With MACE-MPA-0 (machine-learned potential), we obtain for monoclinic Pb₂SiC (No. 8) a Hill shear modulus of 11.81 GPa, an E_VRH of 31.51 GPa, a ν_VRH of 0.335, a polycrystalline longitudinal elastic wave velocity vl of 2.489 km/s, a transverse elastic wave velocity in the polycrystal of 1.241 km/s and a θD from the mean sound velocity of 142.5 K.
Calculations on hexagonal LaPbP (No. 187) with AM05 yield a DOS within ~0.2 eV of EF of 0.505 states/eV per atom and an avg. Fermi velocity vF of 5.696 10⁵ m/s.
With DFT (LDA), we obtain for cubic Ta₄GeC₃ (No. 215) (uniaxial [001] strain of +1.5%, laterally clamped) a DOS within ~0.2 eV of EF of 0.361 states/eV per atom, an E_strained − E_unstrained of 2.759 meV/atom and a stress along the uniaxial loading direction (positive for tension) of 3.864 GPa.
Calculations on orthorhombic NbV₃O₈ (No. 65) (+2.25% shear, axes [001] and [100]) with DFT-PBE yield a DOS within ~0.4 eV of EF of 0.453 states/eV per atom, a spin polarization near the Fermi level of 92.52 %, a max. atomic spin moment ms of 1.352 Bohr magnetons, an E_strained − E_unstrained of 1.817 meV/atom and a stress in shear of 2.451 GPa.
Calculations on B2 AuZn with DFT-PBEsol yield a bulk modulus B of 142 GPa. When it is measured, the bulk modulus is 138.4 GPa (single crystal, from measured elastic constants).
With MS2, we obtain for InSb a V/N of 34.7 A^3/atom. Experiment gives InSb (F-43m) a volume of 33.98 Å³/atom (diffraction).
Calculations on trigonal CdHgSTe (No. 156) with DFT-PBE (remark: doubtful) yield a Hill shear modulus of 12.01 GPa, an E_VRH of 32.78 GPa, an elastic modulus C11 of 54.88 GPa, an elastic modulus C12 of 35.54 GPa, an elastic modulus C13 of 27.60 GPa and an elastic modulus C33 of 73.55 GPa.
With PET-OMat-S+D3(BJ) (machine-learned potential), we obtain for trigonal ZrSn₄S₁₀ (No. 164) ((0001)-plane biaxial strain: +0.8%) a V/N of 22.6 A^3/atom.
With HSE03, we obtain for AlBN2 (R3m) a theoretical Eg of 4.16 eV.
Calculations on tetragonal Ba₂ZrTiO₆ (No. 123) with DFT-PBEsol yield a formation energy of -3.33 eV atom⁻¹.
With r²SCAN+D3(BJ), we obtain for tetragonal Bi (No. 141) a DOS within ~0.2 eV of EF of 0.506 states/eV per atom and an avg. Fermi velocity vF of 15.42 10⁵ m/s.
With r²SCAN+D3(BJ), we obtain for SnPtSe4 (P2/m) (+1% biaxial strain in the (100) plane) a unit-cell edge length a of 5.674 Å, a b of 3.819 Å, a unit-cell parameter c of 6.583 Å, a D_calc of 7.332 g/cm3, an average nearest-neighbour interatomic distance of 2.560 Å and a shortest Sn–X distance (X in the first shell) of 2.687 Å.
Calculations on orthorhombic AgCu₃O₂ (No. 64) (under biaxial strain of +2% in the (001) plane, other dimensions fixed) with DFT-PBE yield an effective mass of electrons of 1.74 m₀.
Calculations on orthorhombic ZnSb (Pbca) (-2% uniaxial strain along [100]) with MACE-MPA-0+D3(BJ) (machine-learned potential) yield a V/N of 24.1 A^3/atom. As measured, unstrained ZnSb (Pbca) has a volume of 24.41 Å³/atom (diffraction).
Calculations on LaBiAl2O6 (R32) (+3.38% shear strain between [1-100] and [0001]) with DFT-PBE (remark: doubtful: the cells may differ in a second way, such as a distortion that only some of them made, so their differences needn't come from the stated change) yield a hole effective mass mh* harmonically averaged over directions of 1.462 m₀.
With optB88-vdW, we obtain for trigonal ZrTiS₂Se₂ (No. 156) (remark: doubtful: so small a gap may close between the k-points) a theoretical Eg of 0.05 eV.
Calculations on monoclinic Ti₄CN₃ (No. 12) (+0.8% uniaxial deformation along [100]) with PET-MAD-S 1.6 (machine-learned potential) yield an E_strained − E_unstrained of 0.678 meV/atom and a stress along the uniaxial loading direction (positive for tension) of 2.802 GPa.
With DFT-PBE, we obtain for orthorhombic TiW₂NbSi₄ (No. 25) a D_calc of 8.440 g/cm3, an average nearest-neighbour interatomic distance of 2.583 Å, a unit-cell edge length a of 3.017 Å, a b of 7.783 Å, a unit-cell parameter c of 5.202 Å and an average distance from the Nb site to its 12 nearest neighbors of 2.835 Å.
With rev-vdW-DF2, we obtain for trigonal Ta₂W₂Se₅Te₃ (No. 156) ((0001)-plane biaxial strain: +3%) a V/N of 24.1 A^3/atom.
Calculations on CuInSn2P4 (I-4) with PET-MAD-S 1.6 (machine-learned potential) yield a formation energy of -0.18 eV atom⁻¹.
With PBE+D3(BJ), we obtain for monoclinic Ge₂SiN₄ (No. 6) (+1% uniaxial deformation along [010]) (remark: doubtful) a hole effective mass mh* harmonically averaged over directions of 1.202 m₀.
With rev-vdW-DF2, we obtain for rhombohedral Pb₄SnSe₄Te (No. 160) (remark: doubtful: the gap is so narrow that the bands may be inverted) an effective mass of electrons of 0.11 m₀.
Calculations on Bh CoPt (at 4 GPa) with PET-OMat-S (machine-learned potential) yield a V/N of 13.3 A^3/atom. In experiments on CoPt (P4/mmm) at ambient pressure, the volume is 13.34 Å³/atom (diffraction).
With DFT-PBE, we obtain for tetragonal GdCo₂Si₂ (No. 139) (+2.4% uniaxial deformation along [001]) a V/N of 15.0 A^3/atom.